AlAsGa2Sb2 [P21], substitutional germanium impurity at the gallium site (next to 4 Sb), 1 in every 8 substituted by WC (remark: doubtful: it includes the strain energy of another functional's geometry) → substitutional energy 0.83 eV
C15 ZrV2 [Fd-3m], Ti substituting for Zr, 1 in 8 by DFT-r2SCAN → substitutional energy 0.07 eV
4H-CSi, substitutional nitrogen impurity at the carbon site (site 2 of 2), 1 in every 16 substituted by DFT (LDA) → calculated largest spacing between adjacent energy levels near the Fermi level 1.439 eV, calculated HOMO-LUMO gap 0.000 eV; vs measured: undoped CSi (4H, P63mc): band gap 3.2 eV (indirect)
In2PAs [P3m1], neutral In vacancy (next to 1 As and 3 P), 36-atom cell, from the pure elements by PET-OMat-S+D3(BJ) (machine-learned potential) → ΔE_f 3.66 eV
F4KY(11-20) slab [R-3m], d_slab = 5.9 Å by DFT-PBEsol → IP 7.87 eV
GePd2Si [Pmc21] by DFT-PBEsol → lattice parameter a 3.476 Å, lattice constant b 6.174 Å, length of lattice vector c 5.660 Å
Pd3Zn [P63/mmc] by DFT-PBE → lattice parameter a 5.546 Å, length of lattice vector c 4.502 Å, calculated density 10.65 g cm⁻³, avg. NN distance r_NN 2.749 Å, shortest interatomic contact 2.748 Å
CaGeSi [R3m] by DFT-PBEsol → density of states within about 0.2 eV of the Fermi energy 0.234 states/eV per atom, average v_F 4.255 10⁵ m/s, isotropic shear modulus μ (Hill approximation) 44.62 GPa, Young's modulus (Voigt–Reuss–Hill average) 107.4 GPa, C11 122.2 GPa, C12 35.12 GPa
AsB [P63/mmc], freestanding sheet, 2 monolayers by DFT-HSE06 → calculated lowest direct band-gap energy E_dir 0.614 eV; vs measured: bulk AsB (F-43m): smallest direct gap 4.12 eV (298 K, ellipsometry)
AlInPt [F-43m], neutral aluminum on the platinum site, 24-site supercell by vdW-DF-cx → density of states within about 0.4 eV of the Fermi energy 0.368 states/eV per atom
Mo2Nb(0001) slab [P-3m1], d_slab = 14.0 Å by PET-OMAD-S (machine-learned potential) → surface energy σ 3.22 J/m²
beta-AgI, substitutional zinc impurity at the silver site, 5.56% Zn doping by WC (remark: doubtful: the moment doesn't fit the electron count, so bands are partly filled on this k-mesh) → M_tot per cell 0.750 μ_B, maximum site-projected spin moment 0.273 μ_B
Pb3S2Se [P-3m1], (10-10) surface, 11.0 Å film by HSE03 → calculated band gap 1.15 eV
ScYN2 [P4/mmm] by PET-OMat-S (machine-learned potential) → cell volume per atom 13.2 Å3/atom
BiBrO, substitutional lead impurity at the bismuth site in a sheet, 1 in every 8 substituted by DFT-PBE (remark: doubtful) → electron affinity 6.96 eV
CuAlSnO4 [Imma], neutral Sn-on-Al antisite, 28-atom cell by DFT-PBE (remark: doubtful) → density of states within about 0.4 eV of the Fermi energy 0.227 states/eV per atom, spin polarisation near the Fermi level -13.53 %
Al2GaN3 [P3m1], substitutional mercury impurity at the aluminum site (site 3 of 4), 1 in every 16 substituted by DFT-PBEsol (remark: doubtful) → calculated largest spacing between adjacent energy levels near the Fermi level 2.211 eV; vs measured: Al2GaN3 (alloy, P63mc): band gap 4.87 eV (film, optical transmittance and reflectance)
Sn3SSeTe [P3m1] by DFT-r2SCAN → lattice parameter a 4.274 Å, length of lattice vector c 10.80 Å
AlGaInO6Sc [R3] by SevenNet-l3i5 (machine-learned potential) → bulk elastic modulus 168 GPa
GeNiPtSi(100) slab [P21], d_slab = 10.8 Å by DFT-r2SCAN → electron work function 4.89 eV
O6Si2Sn [C2] by DFT-PBE → calculated band gap 3.41 eV
GaInN2 [P3m1], substitutional carbon impurity at the nitrogen site (next to 4 Ga), with 6.25% carbon and +2.4% equibiaxial strain parallel to (0001) in the ordered crystal's frame by PBE+D3(BJ) (remark: doubtful) → M_tot per cell 0.304 μ_B, maximum site-projected spin moment 0.096 μ_B
Li2Zn3Te4 [P-43m] by DFT-PBEsol → cell volume per atom 26.0 Å3/atom
zircon (O4SiZr), (110)-oriented surface, d_slab = 9.4 Å by DFT-PBEsol → calculated band gap 4.30 eV; vs measured: bulk O4SiZr (body-centred tetragonal, I41/amd): band gap 6.5 eV (approximate)